Computed values

Measurements on CuInTe2 (I-42d) find a longitudinal speed of sound of 3.516 km/s (polycrystal, 295 K, ultrasonic pulse-echo), a transverse speed of sound of 1.85 km/s (at room temperature, by ultrasonic pulse-echo, on a polycrystal) and a Debye temperature of 195 K (chalcopyrite, calorimetric, 0 K value, low-temperature specific heat). Within vdW-DF-cx, chalcopyrite CuInTe2 is found to have a vL of 3.52 km s⁻¹, a transverse speed of sound of 1.78 km s⁻¹ and a Debye temperature of 189 K. As measured, Nb2AlC (P63/mmc) has a longitudinal speed of sound of 7.125 km/s (polycrystal, ultrasonic speeds of sound), a transverse speed of sound of 4306 m/s, or 4.306 km/s (211 MAX phase) and a Debye temperature of 540 K (211 MAX phase, calorimetric). Nb2AlC MAX phase was studied in vdW-DF2, where its vL equals 6.88 km s⁻¹, its transverse speed of sound equals 4.05 km s⁻¹ and its Debye temperature equals 536 K. Measurements on KI (Fm-3m) find a longitudinal speed of sound of 2.623 km/s, a transverse speed of sound of 1.375 km/s (rock salt, single crystal, 300 K, Hill average of single-crystal constants, ultrasonic pulse) and a Debye temperature of 131 K (NaCl structure, 298 K, from elastic constants). KI (Fm-3m) was studied in DFT-LDA, where its vL equals 2.73 km s⁻¹, its transverse speed of sound equals 1.45 km s⁻¹ and its Debye temperature equals 132 K. When Mg3Cd (P63/mmc) is measured, the Debye temperature is 290 K (calorimetric, low-temperature limit). D019 Mg0.75Cd0.25 was studied in r2SCAN+D3, where its vL equals 4.82 km s⁻¹, its transverse speed of sound equals 2.76 km s⁻¹ and its Debye temperature equals 331 K. Within r2SCAN+rVV10, GdRh2Si2 (I4/mmm, #139) is found to have a vL of 5.96 km s⁻¹, a transverse speed of sound of 3.46 km s⁻¹ and a Debye temperature of 450 K. Experimentally, ZnGeAs2 (I-42d) has a transverse speed of sound of 2.73 km/s and a Debye temperature of 263 K (from elastic constants). chalcopyrite ZnGeAs2 (I-42d) was studied in BEEF-vdW, where its vL equals 4.55 km s⁻¹, its transverse speed of sound equals 2.69 km s⁻¹ and its Debye temperature equals 305 K. Experiment gives LuNiC2 (monoclinic CDW superstructure, Cm) a Debye temperature of 500 K (single crystal, calorimetric, low temperature specific heat). LuNiC2 (Amm2, #38) was studied in DFT (PBE), where its vL equals 5.68 km s⁻¹, its transverse speed of sound equals 3.29 km s⁻¹ and its Debye temperature equals 475 K. Experiment gives CoSi2 (Fm-3m) a Debye temperature of 520 K (calorimetric, low-temperature specific heat). Within r2SCAN meta-GGA, fluorite-type CoSi2 (Fm-3m) is found to have a vL of 7.75 km s⁻¹, a transverse speed of sound of 3.96 km s⁻¹ and a Debye temperature of 565 K. As measured, Co2SiO4 (Pnma) has a longitudinal speed of sound of 7.004 km/s (olivine, single crystal, 298 K, Hill average of single-crystal constants, resonance), a transverse speed of sound of 3.63 km/s (olivine, 298 K, Hill average from measured single-crystal elastic constants, resonance) and a Debye temperature of 548 K (single crystal, from elastic constants, mean sound speed from measured single-crystal elastic constants). alpha-Co2SiO4 was studied in DFT-LDA, where its vL equals 6.82 km s⁻¹, its transverse speed of sound equals 3.28 km s⁻¹ and its Debye temperature equals 515 K. When Ti2O3 (R-3c) is measured, the longitudinal speed of sound is 8.523 km/s (α-Al2O3 type, 300 K, Hill average of single-crystal constants, ultrasonic pulse), the transverse speed of sound is 4.543 km/s (α-Al2O3 type, 296 K, Hill average of single-crystal constants, ultrasonic pulse) and the Debye temperature is 674 K (calorimetric, specific heat). Within vdW-DF3-opt2, corundum-type Ti2O3 is found to have a vL of 8.63 km s⁻¹, a transverse speed of sound of 4.38 km s⁻¹ and a Debye temperature of 671 K. GdAgGe (P-62m, #189) was studied in RPBE, where its vL equals 3.91 km s⁻¹, its transverse speed of sound equals 2.28 km s⁻¹ and its Debye temperature equals 267 K. Within r2SCAN+rVV10, marokite (CaMn2O4) is found to have a vL of 7.16 km s⁻¹, a transverse speed of sound of 4.13 km s⁻¹ and a Debye temperature of 617 K.